Calculated properties

- ordered Cs0.5Rb0.5HI2 (space group I422, #97): r2SCAN0+SOC calculated band gap 5.3 eV
- Ag3AuSe2 (space group R-3c, #167), on the lattice of Na3AuSe2: ωB97X calculated band gap 5.5 eV; vs experiment: unstrained Ag3AuSe2 (I4132): band gap 0.9 eV (powder, diffuse reflectance)
- Y8Si5C (space group I-4, #82): HSEsol calculated band gap 0.0 eV
- TiNiIn5 (space group P4/mmm): optB86b-vdW+SOC calculated band gap 0.0 eV